crystal	symmetry	system	method	volume [Å³ per atom]	experiment
Ba2FeSnO6	Fm-3m	-	DFT-PBE	14	-
Cd₇HgS₆Te₂	No. 156	-	Stillinger-Weber (force field)	27	-
Ag₃CdNiSe₄	No. 215	+1% uniaxial strain along [001]	DFT-PBE	25	-
Al₅CoNi₂Pt₂	No. 12	-1.6% uniaxial strain along [010]	PET-OMat-S (machine-learned potential)	13	-
Pb₂S₂Ti₃	No. 166	-	SevenNet-0 (machine-learned potential)	20	-
AuInSe2	I4/mcm	-	DFT-PBE	24	-
MnAuP	P-62m	-	DFT-PBEsol	15	-
AgI₂In	No. 140	-1% biaxial strain in the (110) plane	MACE-MPA-0 (machine-learned potential)	35	-
Hg2Zn3SeTe4	Imm2	-1.5% biaxial strain in the (001) plane	DFT-PBE	31	-
zinc blende AsGa	No. 216	+2.4% biaxial strain in the (110) plane	DFT (LDA)	23	unstrained AsGa (F-43m): volume = 22.59 Å³/atom (diffraction)
wurtzite Si₀.₅Ge₀.₅	No. 186	-	DFT-PBEsol	21	-
CrFeBSb	Pmn21	-	PET-OMat-S (machine-learned potential)	13	-